DFT results

## 2H-WSe2 (P63/mmc), neutral H interstitial, 24-atom cell, W-rich
GGA-PBEsol results
remark: doubtful: it includes the strain energy of another functional's geometry
E$_{form}$: 0.96 eV

## trimanganese silicide (Fm$\bar{3}$m, no. 225)
r²SCAN results
remark: doubtful
density of states within about 0.4 eV of the Fermi energy: 0.614 states/eV per atom
spin polarization P close to the Fermi level: -39.59 %

## Sr2HfTiO6 (I4/m)
LDA+U results
cell volume per atom: 12.3 Å³/atom

## Ti$_2$PtNiSi$_2$ (Pmn2$_1$, no. 31), (100) slab, 5.6-Å-thick slab
r²SCAN results
density of states within about 0.2 eV of the Fermi energy: 0.881 states/eV per atom

## CdZnSeTe (R3m, no. 160), (11$\bar{2}$0) slab, 19.7-Å-thick slab
LDA results
computed E$_g$: 0.84 eV

## ordered Ge$_{0.5}$Si$_{0.5}$O$_2$ (Cmmm, no. 65), (100) slab, 9.2-Å-thick slab
PW91 results
electron affinity (EA): 5.52 eV

## ZrSnSe$_3$Te (P3m1, no. 156)
PBE+D3(BJ) results
density of states within about 0.4 eV of the Fermi energy: 0.177 states/eV per atom

## Hf$_3$Ge$_2$ (P4/mbm, no. 127), (100) slab, 14.2-Å-thick slab
r²SCAN results
remark: doubtful: it includes the strain energy of another functional's geometry
specific surface energy: 2.30 J m-2

## CoCuSn2 (P-3m1), (11-20) surface, 7.9 Å film
GGA-PBEsol results
density of states within about 0.2 eV of the Fermi energy: 0.758 states/eV per atom

## SnSSe (P63mc), neutral Se vacancy, under +1.6% of biaxial strain in the (0001) plane (on the ordered crystal's own axes), 24-atom cell
LDA results
computed HOMO-LUMO energy gap ΔE$_{HL}$: 0.079 eV

## NiAl2 (Immm), (001) surface, 8.0 Å film
MACE-MPA-0 (machine-learned potential) results
specific surface energy: 1.30 J m-2

## CaPd$_2$Ge$_2$ (I4/mmm, no. 139), (100) slab, 4.4-Å-thick slab
r²SCAN results
density of states within about 0.2 eV of the Fermi energy: 0.697 states/eV per atom

## potassium chloropalladite (P4/mmm, no. 123), neutral chlorine vacancy, supercell of 28 atoms
PBE0@PBE results
computed HOMO-LUMO energy gap ΔE$_{HL}$: 2.559 eV
M$_{tot}$ per cell: 1 Bohr magnetons
largest local magnetic moment (spin contribution): 0.589 Bohr magnetons

## PdAuSn$_8$ (C222, no. 21)
GGA-PBEsol results
bulk elastic modulus: 65 GPa

## rocksalt common salt, (110) slab, 4.0-Å-thick slab
PBE+D3(BJ) results
electron affinity (EA): 2.05 eV
expt.: NaCl (Fm-3m): electron affinity = 0.8 eV (published photoelectric threshold minus luminescence-excitation gap)

## HfPt$_2$Se$_3$S$_2$Te (Cm, no. 8)
r2SCAN+D3(BJ) results
E$_{form}$: -0.75 eV per atom